PET-OMat-S (machine-learned potential) predicts that a two-dimensional crystal of PdNb$_2$Se$_3$S$_3$ has an energy of formation of -0.76 eV/atom.
DFT-PBE predicts that trigonal In$_2$PSb [P3m1, no. 156] (remark: doubtful) has a shear modulus (Hill average) of 22.44 GPa, a Young's modulus (Hill average) of 57.61 GPa, an elastic constant C11 of 75.26 GPa, an elastic constant C12 of 32.34 GPa, an elastic constant C13 of 22.74 GPa and an elastic constant C33 of 93.40 GPa.
DFT-PBEsol gives tetragonal Na$_2$Au$_2$TeSe [P4mm, no. 99] a lattice constant a of 4.338 Å, a lattice constant c of 7.257 Å, a density of 7.860 g/cm³, a mean distance to the nearest neighbour of 2.897 Å and a mean distance from Au to its 12 nearest neighbours of 3.031 Å.
rev-vdW-DF2 predicts that monoclinic PdSeO$_3$ [P2$_1$/m, no. 11] has a computed band gap of 1.02 eV. When PdSeO3 (P21/m) is measured, the optical gap is 2.71 eV (nanostructure, 2 layers, UV-vis absorption).
DFT-PBEsol gives trigonal HfWC (11$\bar{2}$0) [P3m1, no. 156] (7.7-Å-thick slab) a density of states within about 0.2 eV of the Fermi level of 0.699 states/eV per atom.
DFT-PBE gives the (100) surface of NbW2Mo2 [C2/m] (6.5 Å film) a surface energy of 3.45 J/m2.
DFT-PBE gives rhombohedral CoMn (10$\bar{1}$0) [R$\bar{3}$m, no. 166] (3.5-Å-thick slab) (remark: doubtful) a density of states within about 0.2 eV of the Fermi level of 2.012 states/eV per atom.
rev-vdW-DF2 predicts that a two-dimensional crystal of rhombohedral PbSnSe$_3$ [R3m, no. 160] (2L) has a mean distance to the nearest neighbour of 2.801 Å, a height between the outermost atoms of 17.02 Å and a mean spacing of the layers of 9.793 Å.
DFT-PBE gives the (010) surface of PtNiSi2 [Pmc21] (17.3 Å film) a work function of 4.81 eV.
PBE+rVV10L gives a two-dimensional crystal of monoclinic GeP [C2/m, no. 12] (2L) (remark: doubtful: it includes the strain energy of another functional's geometry) a cleavage energy of 0.65 J/m2.
PET-OMAD-S+D3(BJ) (machine-learned potential) gives a two-dimensional crystal of monoclinic In$_3$Se$_2$S [Cm, no. 8] (2L) a cleavage energy of 0.51 J/m2.
LAK predicts that $\mathrm{V_{Ge}}^{0}$ (next to 1 Pb and 3 Si) in trigonal PbSiGe$_2$ [P3m1, no. 156] (32-atom supercell, referenced to the pure elements) (remark: doubtful: it includes the strain energy of another functional's geometry) has a defect formation energy of 0.37 eV.
optB88-vdW gives a (001) film of Si (about 10 Å thick, with In for the outermost Si) a work function of 4.18 eV.
PET-OMat-S+D3(BJ) (machine-learned potential) predicts that monoclinic Sn$_2$GeSi$_2$CN$_8$ [Pm, no. 6] has a volume of 11.8 Å³/atom.
HSE06@PBE predicts that tetragonal SnS$_2$ [P4$_2$/nmc, no. 137] has a computed band gap of 1.83 eV. When SnS2 (P-3m1) is measured, the band gap is 2.1 eV (n-type).
DFT-PBEsol gives the (11-20) surface of CaAgAs [P63/mmc] (6.6 Å film) a work function of 4.44 eV.